Calculated properties

We ran r2SCAN+rVV10 on Ge1 Na2 O6 Te1 in #146 and found that its K_0 is 99 GPa.
We ran DFT-r2SCAN on Cr2 O5 Si1 in #141 and found that its K_0 is 211 GPa.
When Cr₂ReB (chromium rhenium boride) in #63 is calculated with DFT-r2SCAN, the K_0 is 336 GPa.
We ran DFT-PBE on TiF₃ (titanium fluoride) in #221 and found that its K_0 is 102 GPa.
When HfZr2B6 in P6/mmm is calculated with DFT-r2SCAN, the K_0 is 248 GPa.
We ran DFT-r2SCAN on LuPdP in Pnma and found that its K_0 is 133 GPa.
As measured, NaOsO3 (orthorhombic perovskite, Pnma) has a bulk modulus of 152 GPa (synchrotron XRD compression to 41 GPa). We ran DFT-r2SCAN on NaOsO₃ (sodium osmium oxide) in #167 and found that its K_0 is 184 GPa.
When SrScF₅ (strontium scandium fluoride) in #15 is calculated with r2SCAN+rVV10, the K_0 is 67 GPa.
When LaInGaH (lanthanum indium gallium hydride) in #156 is calculated with DFT-r2SCAN, the K_0 is 63 GPa.
We ran DFT-r2SCAN on the Sc-Tc-Sn compound ScTcSn₄ in #140 and found that its K_0 is 95 GPa.
When BaRu₂Ge₂ (barium ruthenium germanide) in #70 is calculated with DFT-r2SCAN, the K_0 is 104 GPa.
In the lab, Ca1 O4 S1 (Cmcm) shows a bulk modulus of 54.9 GPa (anhydrite, single crystal, 298 K, adiabatic). When Ca1 O4 S1 in #63 is calculated with DFT-PBE, the K_0 is 59 GPa.
We ran DFT-r2SCAN on the Ni-Pt-Zn compound Ni₂PtZn₅ in #139 and found that its K_0 is 156 GPa.
When La₂CoAlO₆ (lanthanum cobalt aluminum oxide) in #225 is calculated with r2SCAN+U, the K_0 is 216 GPa.
We ran DFT-r2SCAN on beta-Ca₃Al₂N₄ and found that its K_0 is 121 GPa.
When Ni₃Si (nickel silicide) in #139 is calculated with DFT-r2SCAN, the K_0 is 239 GPa.